Formula; Space group; Case; experiment; Functional; Remark; Result
Sn; Fm-3m; -; Sn (I41/amd): volume = 27.05 Å³/atom (diffraction); r2SCAN meta-GGA; doubtful: the k-mesh, or the interpolation on it, may be too coarse; volume per atom 27.2 A^3/atom
ThIr; Cmcm; -; -; DFT-LDA; -; "density of electronic states g(E) within roughly 0.2 eV on either side of the Fermi level 0.589 states/eV per atom; Fermi velocity averaged over the Fermi surface 6.192 10⁵ m/s"
anti-Ruddlesden-Popper Ca4Sb2O; -; (001) biaxial strain, ε∥ = +1.6%, ε⊥ = 0; -; HSE06@PBE; -; theoretical minimum direct energy gap 2.064 eV
WMoSe4; -; sheet; -; HSE06 hybrid DFT; -; theoretical minimum direct energy gap 2.165 eV
CrNiP2; P-3m1; -; -; PET-OMat-S (machine-learned potential); without LO-TO splitting; highest Γ-point phonon frequency 354 cm-1
AuAg2Sn3; Fmm2; -; -; DFT (PBE); -; formation energy per atom 0.05 eV per atom
orthorhombic GeS; Pnma; +3% biaxial strain in the (100) plane, other dimensions held; unstrained GeS (Pnma): smallest direct gap = 1.59 eV (single crystal, 295 K, photoreflectance); PBE0; -; theoretical minimum direct energy gap 2.941 eV
FePI; Pmn2_1; [010] axis strained uniaxially by -1%; -; revPBE; -; "strain-induced change in total energy 0.599 meV atom⁻¹; axial stress under uniaxial loading (tensile positive) -0.864 GPa"
AlBN2; R3m; -; -; r2SCAN meta-GGA; -; me* 0.42 m₀
In2SeS; -; 2D sheet; -; DFT (PBEsol); doubtful; ionisation energy 6.29 eV
ScIn2GaO6; R3; -; -; DFT (PBE); doubtful: it includes the strain energy of another functional's geometry; formation energy per atom -2.03 eV per atom
NbBi; I4_1md; -; -; LAK; -; formation energy per atom 0.40 eV per atom
K5AgTe3; P-62m; -; -; DFT (PBEsol); -; "cell parameter a 9.351 Å; unit cell dimension c 4.988 Å; density ρ 3.017 g cm⁻³; mean nearest-neighbour (NN) spacing 3.111 Å; minimum distance from K to its nearest neighbors 3.325 Å; maximum first-shell K–neighbour separation r_max 3.595 Å"
BaSrZr2O6; P4/mmm; +4.5% shear deformation between [100] and [001]; -; DFT (PBE); doubtful; directional harmonic mean hole mass ⟨1/mh*⟩⁻¹ 1.230 m₀
AgCuCl2; P3m1; at 6 GPa; -; DFT (PBE); -; "cell parameter a 3.579 Å; unit cell dimension c 7.193 Å; density ρ 5.044 g cm⁻³; mean nearest-neighbour (NN) spacing 2.274 Å; minimum distance from Cu to its nearest neighbors 2.183 Å; maximum first-shell Cu–neighbour separation r_max 2.308 Å"
TaTi3Si4; Pmmm; -; -; DFT-LDA; -; volume per atom 14.2 A^3/atom
GeSi6C; Pm; -; -; DFT-LDA; -; volume per atom 17.0 A^3/atom
RuPd2Ni3Si3; Amm2; -; -; r2SCAN meta-GGA; -; formation energy per atom -0.56 eV per atom
O3-type NaCoO2; -; P = 5 GPa; -; DFT (PBE); doubtful; "ε∞ (isotropic average) 7.670; static refractive index n(0) averaged over directions 2.769"
Ruddlesden–Popper KLaTiO4; -; +1% equibiaxial strain in (001); unstrained KLaTiO4 (P4/nmm): band gap = 4.09 eV (powder); DFT (PBEsol); -; theoretical band gap 2.37 eV
TaNb4N5; R-3m; -; -; PET-OMAD-S (machine-learned potential); -; "VRH shear modulus G 153.6 GPa; E_Hill 400.0 GPa; elastic modulus C11 529.8 GPa; elastic modulus C12 215.3 GPa; elastic modulus C13 270.4 GPa; elastic modulus C33 459.7 GPa"
Cd2SSe; P-4m2; -; -; DFT (PBE); -; bulk modulus 49 GPa
Sc3AlIn2N6; P31m; on the lattice of Ga3AlIn2N6; -; r2SCAN meta-GGA; without LO-TO splitting; highest Γ-point phonon frequency 761 cm-1
Ge2BiGaTe5; P3m1; -1.5% equibiaxial strain in (0001); -; rev-vdW-DF2; -; out-of-plane strain normal to (0001) 1.410 %
Ca2H2ClBr; P4mm; -3% equibiaxial strain in (001); -; GW (G0W0 from PBE); -; theoretical minimum direct energy gap 6.192 eV
wurtzite CdS; P63mc; -0.75% biaxial strain in the (0001) plane; unstrained CdS (greenockite, P63mc): band gap = 2.4 eV; HSE06 hybrid DFT; -; theoretical minimum direct energy gap 2.137 eV
Mg5Se2Te3; C2/m; -; -; DFT (PBE); -; theoretical minimum direct energy gap 0.897 eV
Cd3S2Se; P3m1; -; -; PBE0; -; theoretical band gap 2.23 eV
ilmenite-type MgSnO3; R-3; at 2.5 GPa; MgSnO3 (ilmenite, R-3) at ambient pressure: a = 5.25, c = 14.09 Å (X-ray diffraction); r2SCAN meta-GGA; -; "cell parameter a 5.245 Å; unit cell dimension c 13.99 Å; density ρ 5.709 g cm⁻³; mean nearest-neighbour (NN) spacing 2.032 Å; average nearest-neighbor distance at the 6-coordinate Sn site 2.079 Å"
NbGeSb; P4/nmm; +1.5% uniaxial strain along [110]; -; DFT (PBEsol); -; mean lateral strain ε_lat -0.239 %
Li2SrSnS4; I-42m; uniaxial strain ∥ [100]: +2.4%, transverse dimensions constant; unstrained Li2SrSnS4 (I-42m): band gap = 3.1 eV (powder, optical absorption edge); HSE06@PBE; -; theoretical band gap 3.51 eV
Li2Br3; R-3c; -; -; DFT (PBE); -; density of electronic states g(E) within roughly 0.2 eV on either side of the Fermi level 1.040 states/eV per atom